[r²SCAN+rVV10] Sr3ZrOsO7 (I4mm, no. 107): magnetic moment = 0.16 μB/atom
[GGA-PBEsol] FeB (iron monoboride) (Cmcm, no. 63): magnetic moment = 0.57 μB/atom [measured: FeB (beta-FeB type, Pnma): saturation moment per atom 0.55 μB (4 K, magnetometry)]
[GGA-PBE] CoCu (P-6m2), +0.75% biaxial strain in the (10-10) plane: magnetic moment = 0.81 μB/atom
[GGA-PBEsol] LiMn4O8 (R-3m, no. 166), -1% axial strain in the [0001] direction: magnetic moment = 0.85 μB/atom
[r²SCAN] NaAuCo2O3 (P212121, no. 19): magnetic moment = 0.00 μB/atom
[r²SCAN] CdMnSe2 (Pm), +2% biaxial strain in the (100) plane: magnetic moment = 0.00 μB/atom
[GGA-PBEsol] CuSn3O4, freestanding sheet, uniaxial strain of +1.5% in the sheet plane, transverse to the shortest primitive vector (remark: doubtful): magnetic moment = 0.06 μB/atom
[GGA-PBE] TiTaO4 (P-4m2, no. 115): magnetic moment = 0.15 μB/atom
[GGA-PBE] gamma-HMnO2 (P21/c), +1.5% shear strain between [100] and [010]: magnetic moment = 0.00 μB/atom
[GGA-PBEsol] M'-gadolinium tantalate: magnetic moment = 1.17 μB/atom [measured: GdTaO4 (C2/c): saturation moment per atom 1.147 μB (powder, saturating magnetisation at 2 K and 9 T)]
[revPBE] Cd4MnSe5 (R3m, no. 160), under 4 GPa pressure: magnetic moment = 0.50 μB/atom
[PBE+U] Rb3V3O8 (P-3m1, no. 164): magnetic moment = 0.14 μB/atom
[PBE+U] AgTi2MnF10 (Fddd, no. 70): magnetic moment = 0.29 μB/atom
[r²SCAN] PbMnS3 (P63mc, no. 186): magnetic moment = 0.61 μB/atom
[GGA-PBE] Ti2NbCo2Al3 (Pmm2, no. 25), -3.6% axial strain in the [100] direction: magnetic moment = 0.11 μB/atom
[GGA-PBE] corundum-type vanadium sesquioxide (R-3c, no. 167), -1.5% axial strain in the [0001] direction: magnetic moment = 0.45 μB/atom
[GGA-PBE] Fe4Co3Pd (Cmmm, no. 65): magnetic moment = 2.12 μB/atom
[r²SCAN] Ba4VOs2O12 (R-3m, no. 166): magnetic moment = 0.26 μB/atom
[r²SCAN] LiCoFeF6 (P321, no. 150): magnetic moment = 0.22 μB/atom
[GGA-PBEsol] SrFe2SnO6 (P4/mmm), at 1.5 GPa: magnetic moment = 0.66 μB/atom
[vdW-DF2] KVS2 (R3m), on the lattice of KVSe2: magnetic moment = 0.50 μB/atom
[GGA-PBE] Y2FeO4 (I4/mmm, no. 139), under 4 GPa pressure: magnetic moment = 0.42 μB/atom
[LAK] hexagonal Laves phase TiFe2, ε_biax = -4.5% in the (0001) plane, all other strains zero (remark: doubtful): magnetic moment = 1.06 μB/atom
[r²SCAN] Fe2MnNiB4 (Pm, no. 6): magnetic moment = 0.45 μB/atom
[PBEsol+U] Li2FeP2S6 (P312, no. 149), ε_biax = +1.5% in the (0001) plane, all other strains zero: magnetic moment = 0.36 μB/atom
[r²SCAN+rVV10] CoPS3 (C2) (remark: not the ground state; doubtful): magnetic moment = 0.00 μB/atom
[PBE+U] Sr2MnO3F (P4/nmm): magnetic moment = 0.57 μB/atom
[GGA-PBEsol] Mn2NiAuSb2 (R3m, no. 160), under 2 GPa pressure: magnetic moment = 1.47 μB/atom
[LDA] K6IrCrF12 (R-3m, no. 166), under 4 GPa pressure: magnetic moment = 0.15 μB/atom
[PBE+D3(BJ)] WMo2ReS8 (P3m1, no. 156), +1% equibiaxial strain in (0001): magnetic moment = 0.04 μB/atom
[PBE+U] Pb2SnV6O18 (R3m, no. 160): magnetic moment = 0.00 μB/atom
[PBE+U] K6TiMnO7 (Pc): magnetic moment = 0.20 μB/atom